First-principles data

Within optB86b-vdW, α-quartz-type GaAsO4 (P3121) is found to have a C33 of 98.7 GPa, a C44 of 26.0 GPa and a C66 of 15.6 GPa. Experiment gives it a C33 of 103.5 GPa (single crystal, Brillouin spectroscopy), a C44 of 30.7 GPa (single crystal, Brillouin spectroscopy) and a C66 of 19.1 GPa (by Brillouin spectroscopy, on a single crystal).